We ran MACE-MPA-0 (machine-learned potential) on MnFe2CoNi2 (P4/mmm) and found that its heat of formation is -0.01 eV atom⁻¹.

We ran DFT (r2SCAN) on Cd2Zn3SSe4 (C2) and found that its V/N is 24.3 Å³ per atom.

We ran DFT (r2SCAN) on substitutional Ge on the Al site (GeAl) (site 4 of 6) in Al6P3AsSb2 (P3m1) (1 out of 18) and found that its unit-cell parameter a is 4.046 Å, its unit-cell edge length c is 20.09 Å, its average distance from the impurity site to the 4 nearest atoms is 2.576 Å and its per-atom volume change ΔV/V_0 is 0.224 %.

When Pb substituting for Sn in Sr2CaSnTe4 (P2/m) (1 in 4) is calculated with rev-vdW-DF2 (remark: doubtful: it includes the strain energy of another functional's geometry), the ΔE_sub is -0.26 eV.

When Nb4Pd3PtGe4 (Pm) is calculated with HSEsol, the electronic DOS in a window of about ±0.4 eV centered on the Fermi energy is 0.409 states/eV per atom and the E_mix (ref. NbPtGe and NbPdGe, both Pnma) is -3.742 meV per atom.

We ran vdW-DF-C09 on substitutional Co on the Ti site (CoTi) in TiS3 (titanium trisulfide) (P21/m) (1 out of 8) (remark: doubtful: it includes the strain energy of another functional's geometry) and found that its ΔE_sub is 4.80 eV.

When a (111)-oriented film of EuPd3 (thickness ~7 Å, La replacing the outermost Eu atoms) is calculated with PBEsol+U, the magnetic moment is 0.58 μB per atom.

When substitutional Cl on the Se site (ClSe) in RbAg3Se2 (P-3m1) (1 out of 12) is calculated with MACE-MPA-0 (machine-learned potential), the ΔE_sub is 0.11 eV.

We ran r²SCAN+rVV10 on the (101) BaCaPb surface (P4/nmm) (8.9 Å thick film) and found that its E_surf is 0.91 J m⁻².

We ran hybrid DFT (HSE06) on a neutral W-on-Mo antisite (WMo) (site 1 of 2) in WMo3Se6Te2 (P-6m2) (36-atom simulation cell) and found that its calculated widest DOS gap near the Fermi level E_F is 0.972 eV and its calculated HOMO-LUMO gap is 0.972 eV.

We ran DFT (r2SCAN) on Hf2NbAl (Cmcm) and found that its unit-cell parameter a is 6.356 Å, its length of lattice vector b is 9.934 Å and its unit-cell edge length c is 4.889 Å.

When substitutional Ir on the Ge site (IrGe) in Ge2N2O (Cm) (1 out of 12) is calculated with BLYP, the total spin moment m_s of the cell is 1 Bohr magnetons and the highest spin moment of any atom is 0.529 Bohr magnetons.

In the lab, LiTaO3 (R3c) shows a = 5.154, c = 13.776 Å (ferroelectric rhombohedral R3c, 300 K, hexagonal setting, neutron powder diffraction). We ran DFT (r2SCAN) on ferroelectric lithium tantalate (R3c) and found that its unit-cell parameter a is 5.137 Å and its unit-cell edge length c is 13.80 Å.

We ran r²SCAN+D3(BJ) on AlGaPbBr6 (R3) and found that its V/N is 33.5 Å³ per atom.

When the (100) Tl4InBr5 surface (I4/m) (20.7 Å thick film) is calculated with r²SCAN+rVV10 (remark: doubtful: it includes the strain energy of another functional's geometry), the E_surf is 0.19 J m⁻².

We ran hybrid DFT (HSE06) on substitutional Y on the Hf site (YHf) in Hf4AlP (P4/mcc) (1 out of 16) and found that its ΔE_sub is 0.87 eV.